| Formula | Symmetry | Case | expt. | Functional | VRH Poisson's ratio | Isotropic aggregate VP [km s⁻¹] | Polycrystalline transverse sound velocity [km s⁻¹] | Debye temperature from elastic constants [K] |
|---|---|---|---|---|---|---|---|---|
| rocksalt ILi | - | - | Poisson's ratio = 0.262 (NaCl structure, polycrystal, 298 K, Voigt-Reuss-Hill average of single-crystal constants, from single-crystal elastic constants), longitudinal speed of sound = 2.844 km/s (NaCl structure, polycrystal, derived from elastic constants and density, VRH average), transverse speed of sound = 1.609 km/s (NaCl structure, polycrystal, derived from elastic constants and density, VRH average), Debye temperature = 176 K (from elastic constants) | DFT (LDA) | 0.228 | 3.284 | 1.949 | 221.1 |
| zincblende AlSb | - | - | Poisson's ratio = 0.33 (zincblende), longitudinal speed of sound = 4.91 km/s, transverse speed of sound = 2.84 km/s, Debye temperature = 292 K (referred to 0 K) | PET-OMAD-S (machine-learned potential) | 0.244 | 4.519 | 2.629 | 282.2 |
| face-centered cubic Pt | - | - | Poisson's ratio = 0.38 (polycrystal, 295 K), longitudinal speed of sound = 3.96 km/s (polycrystal, 293 K), transverse speed of sound = 1730 m/s (293 K), Debye temperature = 233 K (calorimetric) | DFT (PBEsol) | 0.394 | 4.187 | 1.750 | 238.9 |
| AlGaN2 | No. 156 | +1% isotropic strain within the (11-20) plane | - | DFT (PBEsol) | 0.248 | 8.460 | 4.895 | 725.3 |
| cubic Li2S | - | under an applied pressure of 15 GPa | - | DFT (PBEsol) | 0.299 | 8.492 | 4.543 | 660.1 |
| rocksalt MgSe | No. 225 | ε_[110] = -1.5%, uniaxial | - | DFT (PBEsol) | 0.225 | 5.467 | 3.258 | 395.1 |
| ZnO | F-43m | +2.4% uniaxial strain along [110] | unstrained ZnO (P63mc): longitudinal speed of sound = 6.4 km/s (300 K); unstrained ZnO (wurtzite, P63mc): Poisson's ratio = 0.356 (single crystal, average computed from measured stiffnesses), transverse speed of sound = 2945 m/s, Debye temperature = 416 K (extrapolated to 0 K) | DFT (PBEsol) | 0.374 | 5.843 | 2.622 | 386.3 |
| zincblende BeSe | - | -2.25% isotropic strain within the (001) plane | - | DFT (PBEsol) | 0.241 | 6.064 | 3.544 | 460.9 |